Simulation summary

HSE06 predicts that C substituting for N in LaHfNO2 [I212121] (1 in 6) has a computed largest energy gap near the Fermi level of 1.167 eV, a computed energy gap between occupied and unoccupied states of 1.082 eV, a net spin magnetization integrated over the cell of 1 μB and a max. atomic spin moment ms of 0.311 μB. When undoped LaHfNO2 (Pnma) is measured, the band gap is 3.35 eV.
evGW0@r2SCAN predicts that YAlCO [P63mc] has a computed largest energy gap near the Fermi level of 2.490 eV and a computed energy gap between occupied and unoccupied states of 2.490 eV.
HSE06 predicts that Sb substituting for Se in a sheet of CdPSe2S (1 in 12) has a computed largest energy gap near the Fermi level of 1.663 eV and a computed energy gap between occupied and unoccupied states of 0.000 eV.
DD-RSH-CAM predicts that substitutional Zn on the Cd site (ZnCd) (site 3 of 3) in trigonal CdI₂ [P-3m1] (substituted fraction x = 1/12) has a computed largest energy gap near the Fermi level of 3.817 eV and a computed energy gap between occupied and unoccupied states of 3.817 eV. In experiments on CdI2 (4-layer polytype, P-3m1), the band gap is 2.93 eV (film, 250 nm, 295 K, optical absorption).
LDA gives spinel CdIn2O4 [Fd-3m] a computed largest energy gap near the Fermi level of 0.928 eV and a computed energy gap between occupied and unoccupied states of 0.928 eV.
LDA gives monoclinic Al₂Ti₂GeO₉ [C2/m] a computed largest energy gap near the Fermi level of 2.111 eV and a computed energy gap between occupied and unoccupied states of 2.111 eV.
HSE06 gives tetragonal AgIn₂PSe₂ [I-4m2] a computed largest energy gap near the Fermi level of 0.852 eV and a computed energy gap between occupied and unoccupied states of 0.852 eV.
HSE06 gives triclinic CdIn₁₅P₈As₆Sb₂ [P1] a computed largest energy gap near the Fermi level of 0.257 eV and a computed energy gap between occupied and unoccupied states of 0.000 eV.
HSE06 gives a neutral vacancy on the Cd sublattice (VCd) (site 5 of 6) in monoclinic Cd₆SSe₃Te₂ [Pm] (24 atoms per supercell) a computed largest energy gap near the Fermi level of 1.317 eV and a computed energy gap between occupied and unoccupied states of 0.000 eV.
HSE06 predicts that a neutral H interstitial defect (Hᵢ) in monoclinic In₆GaP₄As₃ [Cm] (28 atoms per supercell) has a computed largest energy gap near the Fermi level of 0.739 eV and a computed energy gap between occupied and unoccupied states of 0.000 eV.
HSE06 predicts that monoclinic ZrGeO₄ [C2/c] has a computed largest energy gap near the Fermi level of 5.768 eV and a computed energy gap between occupied and unoccupied states of 5.768 eV.
HSE06 gives Na substituting for Pb (site 1 of 3) in Pb6Se5Te [P-3m1] (1 in 18) a computed largest energy gap near the Fermi level of 1.008 eV and a computed energy gap between occupied and unoccupied states of 0.000 eV.